According to r2SCAN, ordered Rb0.5Na0.5YTe2 (R-3m) has a V/N of 34.6 Å³ per atom.

At the r2SCAN level, K2SrWO5 (P4mm) shows a V/N of 15.6 Å³ per atom.

According to r2SCAN+U, Mn2F3 (P-3m1) has a V/N of 14.1 Å³ per atom.

According to PBE, Lu3Ir2Ge3 (Cmcm) has a V/N of 19.4 Å³ per atom. When it is measured, the volume is 19.00 Å³/atom (diffraction).